According to PET-OMat-S (machine-learned potential), vanadium disilicide (I4/mmm, tetragonal) (using the VGe<sub>2</sub> cell parameters) has a second-order elastic constant C<sub>44</sub> of 124.0 GPa, a Poisson's ratio (Voigt–Reuss–Hill average) of 0.190, an isotropic aggregate V<sub>P</sub> of 7.478 km s⁻¹, a transverse sound velocity v<sub>t</sub> of the polycrystalline aggregate of 4.625 km s⁻¹ and an elastic Debye temperature θ<sub>D</sub> of 616.8 K. Experimentally, unstrained VSi2 (P6222) has a Poisson's ratio of 0.158 (single crystal, Hill average of measured single-crystal elastic constants), a longitudinal speed of sound of 8.757 km/s (ultrasonic) and a Debye temperature of 560 K (calorimetric). Experimentally, unstrained VSi2 (P6422) has a transverse speed of sound of 5.54 km/s (by ultrasonic measurement).
At the PET-MAD-S 1.6 (machine-learned potential) level, ZnTiBr6 (R-3) shows a second-order elastic constant C<sub>44</sub> of 14.03 GPa, a Poisson's ratio (Voigt–Reuss–Hill average) of 0.269, an isotropic aggregate V<sub>P</sub> of 3.208 km s⁻¹, a transverse sound velocity v<sub>t</sub> of the polycrystalline aggregate of 1.803 km s⁻¹ and an elastic Debye temperature θ<sub>D</sub> of 200.5 K.
According to PET-OMat-S (machine-learned potential), Dy<sub>4</sub>SiSe<sub>3</sub> (I4/mmm, tetragonal) has a second-order elastic constant C<sub>44</sub> of 24.69 GPa, a Poisson's ratio (Voigt–Reuss–Hill average) of 0.263, an isotropic aggregate V<sub>P</sub> of 4.075 km s⁻¹, a transverse sound velocity v<sub>t</sub> of the polycrystalline aggregate of 2.313 km s⁻¹ and an elastic Debye temperature θ<sub>D</sub> of 264.6 K.
According to DFT-PBEsol, ordered Zn<sub>0.2</sub>Hg<sub>0.8</sub>Se<sub>0.4</sub>Te<sub>0.6</sub> (I-4m2, tetragonal) (using the CdHg<sub>4</sub>Se<sub>2</sub>Te<sub>3</sub> cell parameters) has a second-order elastic constant C<sub>44</sub> of 22.51 GPa, a Poisson's ratio (Voigt–Reuss–Hill average) of 0.316, an isotropic aggregate V<sub>P</sub> of 2.866 km s⁻¹, a transverse sound velocity v<sub>t</sub> of the polycrystalline aggregate of 1.487 km s⁻¹ and an elastic Debye temperature θ<sub>D</sub> of 155.7 K.
According to PET-OMat-S (machine-learned potential), Al5PtPd2 (I4/mmm) (on the lattice of Al5PtNi2) has a second-order elastic constant C<sub>44</sub> of 83.54 GPa, a Poisson's ratio (Voigt–Reuss–Hill average) of 0.367, an isotropic aggregate V<sub>P</sub> of 6.039 km s⁻¹, a transverse sound velocity v<sub>t</sub> of the polycrystalline aggregate of 2.764 km s⁻¹ and an elastic Debye temperature θ<sub>D</sub> of 388.9 K.
According to MACE-MPA-0 (machine-learned potential), ordered Cd<sub>0.5</sub>Zn<sub>0.5</sub>Se<sub>0.25</sub>Te<sub>0.75</sub> (P-4m2, tetragonal) has a second-order elastic constant C<sub>44</sub> of 21.85 GPa, a Poisson's ratio (Voigt–Reuss–Hill average) of 0.331, an isotropic aggregate V<sub>P</sub> of 3.433 km s⁻¹, a transverse sound velocity v<sub>t</sub> of the polycrystalline aggregate of 1.726 km s⁻¹ and an elastic Debye temperature θ<sub>D</sub> of 182.5 K.
At the PET-MAD-S 1.6 (machine-learned potential) level, Sn<sub>2</sub>Pb<sub>11</sub>Si (tin lead silicide) (R3m, rhombohedral) shows a second-order elastic constant C<sub>44</sub> of 11.03 GPa, a Poisson's ratio (Voigt–Reuss–Hill average) of 0.338, an isotropic aggregate V<sub>P</sub> of 2.550 km s⁻¹, a transverse sound velocity v<sub>t</sub> of the polycrystalline aggregate of 1.263 km s⁻¹ and an elastic Debye temperature θ<sub>D</sub> of 124.6 K.
According to PET-MAD-S 1.6 (machine-learned potential), Y<sub>4</sub>Au<sub>3</sub>Sb (yttrium gold antimonide) (I4/mmm, tetragonal) has a second-order elastic constant C<sub>44</sub> of 19.49 GPa, a Poisson's ratio (Voigt–Reuss–Hill average) of 0.362, an isotropic aggregate V<sub>P</sub> of 3.402 km s⁻¹, a transverse sound velocity v<sub>t</sub> of the polycrystalline aggregate of 1.583 km s⁻¹ and an elastic Debye temperature θ<sub>D</sub> of 183.8 K.
At the MACE-MPA-0 (machine-learned potential) level, Li<sub>5</sub>CuO<sub>2</sub>Te (P4/mmm, tetragonal) shows a second-order elastic constant C<sub>44</sub> of 22.33 GPa, a Poisson's ratio (Voigt–Reuss–Hill average) of 0.296, an isotropic aggregate V<sub>P</sub> of 5.212 km s⁻¹, a transverse sound velocity v<sub>t</sub> of the polycrystalline aggregate of 2.804 km s⁻¹ and an elastic Debye temperature θ<sub>D</sub> of 376.6 K.
At the PET-OMat-S (machine-learned potential) level, KNaPH (P3m1, trigonal) shows a second-order elastic constant C<sub>44</sub> of 4.08 GPa, a Poisson's ratio (Voigt–Reuss–Hill average) of 0.293, an isotropic aggregate V<sub>P</sub> of 3.974 km s⁻¹, a transverse sound velocity v<sub>t</sub> of the polycrystalline aggregate of 2.151 km s⁻¹ and an elastic Debye temperature θ<sub>D</sub> of 248.7 K.
At the PET-OMAD-S (machine-learned potential) level, Cu<sub>2</sub>MgGeSe<sub>4</sub> (I-4, tetragonal) shows a second-order elastic constant C<sub>44</sub> of 31.54 GPa, a Poisson's ratio (Voigt–Reuss–Hill average) of 0.335, an isotropic aggregate V<sub>P</sub> of 4.277 km s⁻¹, a transverse sound velocity v<sub>t</sub> of the polycrystalline aggregate of 2.129 km s⁻¹ and an elastic Debye temperature θ<sub>D</sub> of 252.9 K.
At the DFT-PBEsol level, PbB2S4 (I422) (on the lattice of PbB2Se4) shows a second-order elastic constant C<sub>44</sub> of -2.85 GPa.
At the SevenNet-0 (machine-learned potential) level, CoPtAl<sub>6</sub> intermetallic (R3m, rhombohedral) shows a second-order elastic constant C<sub>44</sub> of 26.34 GPa, a Poisson's ratio (Voigt–Reuss–Hill average) of 0.372, an isotropic aggregate V<sub>P</sub> of 5.051 km s⁻¹, a transverse sound velocity v<sub>t</sub> of the polycrystalline aggregate of 2.277 km s⁻¹ and an elastic Debye temperature θ<sub>D</sub> of 307.1 K.
At the DFT (r2SCAN) level, UCuGa intermetallic (P-62m, hexagonal) (remark: doubtful) shows a second-order elastic constant C<sub>44</sub> of 44.42 GPa, a Poisson's ratio (Voigt–Reuss–Hill average) of 0.313, an isotropic aggregate V<sub>P</sub> of 3.526 km s⁻¹, a transverse sound velocity v<sub>t</sub> of the polycrystalline aggregate of 1.841 km s⁻¹ and an elastic Debye temperature θ<sub>D</sub> of 232.2 K.
According to PET-OMat-S (machine-learned potential), La<sub>2</sub>FeCuGe<sub>2</sub> (lanthanum iron copper germanide) (P-6m2, hexagonal) has a second-order elastic constant C<sub>44</sub> of 36.05 GPa, a Poisson's ratio (Voigt–Reuss–Hill average) of 0.286, an isotropic aggregate V<sub>P</sub> of 4.099 km s⁻¹, a transverse sound velocity v<sub>t</sub> of the polycrystalline aggregate of 2.246 km s⁻¹ and an elastic Debye temperature θ<sub>D</sub> of 265.5 K.
At the SevenNet-l3i5 (machine-learned potential) level, Co4Pd3Ni3 (P3m1) shows a second-order elastic constant C<sub>44</sub> of 44.27 GPa, a Poisson's ratio (Voigt–Reuss–Hill average) of 0.355, an isotropic aggregate V<sub>P</sub> of 5.354 km s⁻¹, a transverse sound velocity v<sub>t</sub> of the polycrystalline aggregate of 2.537 km s⁻¹ and an elastic Debye temperature θ<sub>D</sub> of 366.3 K.
According to PET-OMat-S (machine-learned potential), MgScSi<sub>6</sub> (magnesium scandium silicide) (P4/mmm, tetragonal) has a second-order elastic constant C<sub>44</sub> of 30.90 GPa, a Poisson's ratio (Voigt–Reuss–Hill average) of 0.363, an isotropic aggregate V<sub>P</sub> of 5.833 km s⁻¹, a transverse sound velocity v<sub>t</sub> of the polycrystalline aggregate of 2.702 km s⁻¹ and an elastic Debye temperature θ<sub>D</sub> of 362.6 K.
According to PET-OMat-S (machine-learned potential), Ni2AuCuSn4 (P-3m1) has a second-order elastic constant C<sub>44</sub> of 48.24 GPa, a Poisson's ratio (Voigt–Reuss–Hill average) of 0.326, an isotropic aggregate V<sub>P</sub> of 3.933 km s⁻¹, a transverse sound velocity v<sub>t</sub> of the polycrystalline aggregate of 1.997 km s⁻¹ and an elastic Debye temperature θ<sub>D</sub> of 249.0 K.
At the DFT (r2SCAN) level, fcc metallic silver shows a second-order elastic constant C<sub>44</sub> of 45.96 GPa, a Poisson's ratio (Voigt–Reuss–Hill average) of 0.369, an isotropic aggregate V<sub>P</sub> of 3.742 km s⁻¹, a transverse sound velocity v<sub>t</sub> of the polycrystalline aggregate of 1.705 km s⁻¹ and an elastic Debye temperature θ<sub>D</sub> of 221.2 K. When it is measured, the C44 is 46.1 GPa (A1, single crystal, 298 K, adiabatic), the Poisson's ratio is 0.37 (polycrystal, 295 K), the longitudinal speed of sound is 3640 m/s (fcc, 293 K), the transverse speed of sound is 1610 m/s, or 1.61 km/s (298 K) and the Debye temperature is 225 K (compiled low-temperature limit).
According to PET-OMat-S (machine-learned potential), Na2NiH4 (I4/mmm) has a second-order elastic constant C<sub>44</sub> of 27.24 GPa, a Poisson's ratio (Voigt–Reuss–Hill average) of 0.205, an isotropic aggregate V<sub>P</sub> of 5.453 km s⁻¹, a transverse sound velocity v<sub>t</sub> of the polycrystalline aggregate of 3.321 km s⁻¹ and an elastic Debye temperature θ<sub>D</sub> of 511.0 K.
According to DFT-PBEsol, Ag<sub>3</sub>TlTiS<sub>4</sub> (silver thallium titanium sulfide) (P-43m, cubic) has a second-order elastic constant C<sub>44</sub> of 3.55 GPa, a Poisson's ratio (Voigt–Reuss–Hill average) of 0.421, an isotropic aggregate V<sub>P</sub> of 3.186 km s⁻¹, a transverse sound velocity v<sub>t</sub> of the polycrystalline aggregate of 1.177 km s⁻¹ and an elastic Debye temperature θ<sub>D</sub> of 136.9 K.
According to MACE-MPA-0 (machine-learned potential), Sr<sub>3</sub>NiAs<sub>2</sub>O<sub>9</sub> (P-3m1, trigonal) has a second-order elastic constant C<sub>44</sub> of 77.17 GPa, a Poisson's ratio (Voigt–Reuss–Hill average) of 0.236, an isotropic aggregate V<sub>P</sub> of 6.615 km s⁻¹, a transverse sound velocity v<sub>t</sub> of the polycrystalline aggregate of 3.886 km s⁻¹ and an elastic Debye temperature θ<sub>D</sub> of 562.2 K.
According to SevenNet-0 (machine-learned potential), Ti<sub>6</sub>ZnBi<sub>2</sub> intermetallic (P-62m, hexagonal) has a second-order elastic constant C<sub>44</sub> of 41.95 GPa, a Poisson's ratio (Voigt–Reuss–Hill average) of 0.381, an isotropic aggregate V<sub>P</sub> of 4.461 km s⁻¹, a transverse sound velocity v<sub>t</sub> of the polycrystalline aggregate of 1.958 km s⁻¹ and an elastic Debye temperature θ<sub>D</sub> of 246.8 K.
At the PET-OMAD-S+D3(BJ) (machine-learned potential) level, Ca<sub>2</sub>Al<sub>2</sub>Se<sub>3</sub>Te<sub>2</sub> (P-3m1, trigonal) shows a second-order elastic constant C<sub>44</sub> of 15.74 GPa and a Poisson's ratio (Voigt–Reuss–Hill average) of 0.294.
At the PET-OMat-S (machine-learned potential) level, Ti<sub>4</sub>Ir<sub>2</sub>Co intermetallic (R-3m, rhombohedral) shows a second-order elastic constant C<sub>44</sub> of 51.20 GPa, a Poisson's ratio (Voigt–Reuss–Hill average) of 0.360, an isotropic aggregate V<sub>P</sub> of 5.030 km s⁻¹, a transverse sound velocity v<sub>t</sub> of the polycrystalline aggregate of 2.349 km s⁻¹ and an elastic Debye temperature θ<sub>D</sub> of 312.7 K.
At the BEEF-vdW level, WZnGa2 (I-4m2) (remark: doubtful: differences from other cells or methods may come from unequal k-meshes, smearings or other settings) shows a second-order elastic constant C<sub>44</sub> of 80.62 GPa.
At the MACE-MPA-0 (machine-learned potential) level, MnHgSSe (P3m1, trigonal) (remark: not the ground state) shows a second-order elastic constant C<sub>44</sub> of 9.07 GPa, a Poisson's ratio (Voigt–Reuss–Hill average) of 0.389, an isotropic aggregate V<sub>P</sub> of 3.175 km s⁻¹, a transverse sound velocity v<sub>t</sub> of the polycrystalline aggregate of 1.352 km s⁻¹ and an elastic Debye temperature θ<sub>D</sub> of 152.2 K.
According to PET-OMat-S (machine-learned potential), zinc indium selenide (P-42m, tetragonal) has a second-order elastic constant C<sub>44</sub> of 26.22 GPa, a Poisson's ratio (Voigt–Reuss–Hill average) of 0.274, an isotropic aggregate V<sub>P</sub> of 3.378 km s⁻¹, a transverse sound velocity v<sub>t</sub> of the polycrystalline aggregate of 1.886 km s⁻¹ and an elastic Debye temperature θ<sub>D</sub> of 205.0 K.
According to PET-MAD-S 1.6 (machine-learned potential), NbTa<sub>2</sub>SiC<sub>4</sub> (P3m1, trigonal) has a second-order elastic constant C<sub>44</sub> of 83.25 GPa, a Poisson's ratio (Voigt–Reuss–Hill average) of 0.318, an isotropic aggregate V<sub>P</sub> of 6.275 km s⁻¹, a transverse sound velocity v<sub>t</sub> of the polycrystalline aggregate of 3.244 km s⁻¹ and an elastic Debye temperature θ<sub>D</sub> of 457.8 K.
At the EAM (force field) level, Au4Ni (I4/mmm) shows a second-order elastic constant C<sub>44</sub> of 49.81 GPa, a Poisson's ratio (Voigt–Reuss–Hill average) of 0.405, an isotropic aggregate V<sub>P</sub> of 3.373 km s⁻¹, a transverse sound velocity v<sub>t</sub> of the polycrystalline aggregate of 1.348 km s⁻¹ and an elastic Debye temperature θ<sub>D</sub> of 181.1 K.
According to PET-OMat-S (machine-learned potential), CoPd<sub>2</sub>CuSn<sub>4</sub> intermetallic (P3m1, trigonal) has a second-order elastic constant C<sub>44</sub> of 53.75 GPa, a Poisson's ratio (Voigt–Reuss–Hill average) of 0.368, an isotropic aggregate V<sub>P</sub> of 3.961 km s⁻¹, a transverse sound velocity v<sub>t</sub> of the polycrystalline aggregate of 1.811 km s⁻¹ and an elastic Debye temperature θ<sub>D</sub> of 226.1 K.
According to MACE-MPA-0 (machine-learned potential), AlHfTaO6 (P42nm) has a second-order elastic constant C<sub>44</sub> of 113.7 GPa, a Poisson's ratio (Voigt–Reuss–Hill average) of 0.273, an isotropic aggregate V<sub>P</sub> of 6.617 km s⁻¹, a transverse sound velocity v<sub>t</sub> of the polycrystalline aggregate of 3.697 km s⁻¹ and an elastic Debye temperature θ<sub>D</sub> of 546.3 K.